Computed values

HSE12s gives Mn5Ga2Ge (I-4m2) (+2% biaxial strain in the (001) plane, other dimensions held) (remark: not the ground state) a theoretical band gap of 0.00 eV.
HSE gives NaLiTa2O6 (R3) (R3 ordering, 23% unlike pairs) a crystal density of 6.393 g/cm3, a mean nearest-neighbour (NN) spacing of 1.899 angstrom, a lattice parameter a of 5.345 angstrom and a c-axis length of 30.73 angstrom.
GGA-PBEsol predicts that MnFe4Pt3Co4 (Pmmm) (remark: doubtful: it relaxed to a cell whose proportions differ from the given one's by over 8%) has an electronic density of states near the Fermi level (within about 0.4 eV) of 1.087 states/eV per atom, a spin polarisation near the Fermi level of -19.11 %, a GH of 95.89 GPa, a VRH Young's modulus of 249.1 GPa, a largest local spin magnetic moment μ_spin of 3.179 μB and a Voigt-Reuss-Hill Poisson ratio ν_VRH of 0.299.
MACE-MPA-0 (machine-learned potential) predicts that VMo5Ge2 (P-4m2) has a C44 of 88.49 GPa, a Voigt-Reuss-Hill Poisson ratio ν_VRH of 0.317, a longitudinal wave velocity of the polycrystalline aggregate of 6.382 km s⁻¹, a polycrystalline shear wave velocity of 3.304 km s⁻¹ and a Debye temperature from elastic wave velocities of 446.3 K.
r²SCAN+D3(BJ) gives CrV2S6 (C2/m) (remark: doubtful) an electronic density of states near the Fermi level (within about 0.2 eV) of 0.419 states/eV per atom.
PBEsol+DMFT gives RhCo6Pt (P4/mmm) (under biaxial strain of -3% in the (100) plane) a largest paramagnetic-state d-shell local moment at long times of 0.793 μB, a max. d-shell μ_inst of 1.646 μB and a ratio of the quasiparticle effective mass to the band mass of 2.156.
r²SCAN predicts that mazorite (Ba3P2O8) has a theoretical smallest direct gap of 5.984 eV.
GGA-PBEsol gives CoCrSb (Pnma) an atomic volume of 14.6 Å³ per atom.
r²SCAN predicts that NbW2Ge2Si4 (Fmm2) (-0.75% uniaxial strain along [010]) has a lattice parameter a of 4.638 angstrom, a cell parameter along the b axis of 7.975 angstrom, a c-axis length of 13.89 angstrom, a crystal density of 9.287 g/cm3, a mean nearest-neighbour (NN) spacing of 2.628 angstrom and a d_min(Si–first shell) of 2.607 angstrom.
In experiments on CuAlO2 (R-3m), the hole mass is 0.6 m_e (delafossite 3R, single crystal, in the basal plane, 300 K, ARPES). GGA-PBEsol predicts that 3R-CuAlO2 (remark: doubtful) has a hole conductivity effective mass (directional harmonic mean) of 2.160 m_e.
r²SCAN+rVV10 gives Pd3Fe7 (C2/m) (FM state) (remark: doubtful: it includes the strain energy of another functional's geometry) a formation enthalpy of -0.01 eV/atom.
HSE predicts that Au3Cu3Sn2 (Pmmm) has a theoretical band gap of 0.00 eV.
rVV10 predicts that C10Br8N2 (P2_1/c) has a lowest ω_opt(Γ) (< 0 if imaginary) of 16.53 cm^-1.
PET-OMat-S (machine-learned potential) gives Nb2VSi2 (P4/mbm) a C44 of 135.4 GPa, a Voigt-Reuss-Hill Poisson ratio ν_VRH of 0.254, a longitudinal wave velocity of the polycrystalline aggregate of 7.230 km s⁻¹, a polycrystalline shear wave velocity of 4.150 km s⁻¹ and a Debye temperature from elastic wave velocities of 554.0 K.
HSE gives GaAl3SbAs3 (P3m1) a theoretical band gap of 0.72 eV.
HSE gives Sc2In2P3F3 (C2) an energy at which optical absorption first reaches 10 per micrometre of 2.191 eV, a reflectivity R(λ = 589 nm) of 30.65 %, an index of refraction n for 589 nm light of 3.447, an absorption index k at 589 nm of 0.327, an index of refraction n for 193 nm light of 1.422 and an absorption index k at 193 nm of 1.591.
HSE predicts that Ba2AgSbO6 (I4/m) (+1.2% uniaxial strain along [001]) (remark: doubtful: two programs disagree under PBEsol) has a hole conductivity effective mass (directional harmonic mean) of 2.534 m_e.
HSE predicts that Mg3MnO4 (Pmmm) (under biaxial strain of +0.8% in the (010) plane) has a largest local spin magnetic moment μ_spin of 4.340 μB.
r²SCAN gives AgNi3Cu3Al (R3m) an atomic volume of 12.0 Å³ per atom.
PBEsol+DMFT gives WTiMo2O8 (Cm) a largest paramagnetic-state d-shell local moment at long times of 0.635 μB, a max. d-shell μ_inst of 1.676 μB and a ratio of the quasiparticle effective mass to the band mass of 1.720.
HSE gives Mg3Y2O6 (R3m) a theoretical band gap of 3.69 eV.
r²SCAN predicts that La2CoGa8 (P4/mmm) (+1% strain applied along the [100] axis) has an atomic volume of 19.8 Å³ per atom.
PET-OMat-S (machine-learned potential) predicts that GdAu2Pb (Fm-3m) has a compression modulus of 78 GPa.
PET-MAD-S 1.6 (machine-learned potential) predicts that Li2LaRh (Cmcm) has a GH of 15.20 GPa, a VRH Young's modulus of 40.50 GPa, a Voigt-Reuss-Hill Poisson ratio ν_VRH of 0.332, a longitudinal wave velocity of the polycrystalline aggregate of 3.445 km s⁻¹, a polycrystalline shear wave velocity of 1.727 km s⁻¹ and a Debye temperature from elastic wave velocities of 209.6 K.